Simulation summary

[r²SCAN+D3(BJ)] ordered Hf0.6Ti0.4SSe (Cm), 2D sheet, layer number N = 1: calculated minimum direct band gap = 0.386 eV
[HISS+SOC] CaRhSiN (P4/nmm), (100) surface, 3.9 Å film: calculated minimum direct band gap = 0.719 eV
[HSE] ordered Mg0.5Zn0.5S (Pmn2_1), (100)-oriented surface, 11.7 Å thick film: calculated minimum direct band gap = 4.041 eV
[TASK] orthorhombic AgInSe2, (010)-oriented surface, 12.8 Å thick film: calculated minimum direct band gap = 1.677 eV [measured: bulk AgInSe2 (I-42d): band gap 1.22 eV (single crystal, 295 K, optical absorption edge)]
[WC] CdZn2O3 (I-4m2), (100)-oriented surface, 6.6 Å thick film: calculated minimum direct band gap = 0.922 eV
[r²SCAN+D3(BJ)-ATM] Li3NbO4 (Pmn2_1), (110)-oriented surface, 8.5 Å thick film: calculated minimum direct band gap = 5.813 eV
[r²SCAN] CaPb2Te3, film with its surfaces parallel to the (010) planes, thickness ≈ 10 Å, Zn substituted for the outermost Ca: calculated minimum direct band gap = 0.551 eV
[GGA-PBEsol] ordered Hg0.4Zn0.6S0.8Se0.2 (I-4m2), (100)-oriented surface, 7.9 Å thick film: calculated minimum direct band gap = 1.226 eV
[r²SCAN] NaCd4P3 (R-3m), (11-20)-oriented surface, 10.8 Å thick film: calculated minimum direct band gap = 0.427 eV
[HSE] GaTaO4 (C2/m), (001)-oriented surface, 19.1 Å thick film: calculated minimum direct band gap = 5.527 eV
[HSE06+D3] ordered MoS1.5Te0.5 (P2/m), 2D sheet, layer number N = 1: calculated minimum direct band gap = 2.054 eV
[HSEsol] ordered Mg0.2Cd0.2Hg0.6S (R3m), (11-20)-oriented surface, 6.2 Å thick film: calculated minimum direct band gap = 2.198 eV